Within optB86b-vdW+U, Sr2ZrNbO6 [P4/mmm] is found to have a computed band-gap energy of 0.0 eV.
LiAuO [Fddd] (-0.75% uniaxial strain along [100]) was studied in optB88-vdW (remark: doubtful: it relaxed to a cell whose proportions differ from the given one's by over 8%), where its ΔE vs. the undeformed cell equals 0.212 meV per atom and its uniaxial normal stress (compression negative) equals -0.666 GPa.
Measurements on ZnTe (P63mc) find a volume of 27.59 Å³/atom (diffraction). wurtzite ZnTe [P63mc] was studied in DFT (LDA), where its mean atomic volume equals 27 A^3/atom.
Within SevenNet-0 (machine-learned potential), SrGdCu10 [P6/mmm] is found to have an elastic stiffness constant C44 of 34.77 GPa.
Within MACE-MPA-0 (machine-learned potential), ScGa3O6 [P-3m1] is found to have a mean atomic volume of 11 A^3/atom.
KIrIn [F-43m] was studied in SevenNet-0 (machine-learned potential), where its mean atomic volume equals 26 A^3/atom.
PbZrO2I2 [P4mm] was studied in PBE+D3(BJ) (remark: without LO-TO splitting), where its highest optical phonon frequency at Γ equals 476 cm-1.
Within DFT (PBE), HfWSi2 [P4/mmm] is found to have a ρ of 10.91 g cm⁻³, an avg. NN distance r_NN of 2.680 Å, a unit-cell edge length a of 3.141 Å, a unit-cell edge length c of 6.454 Å and an average of the 12 shortest interatomic distances from the W site of 2.785 Å.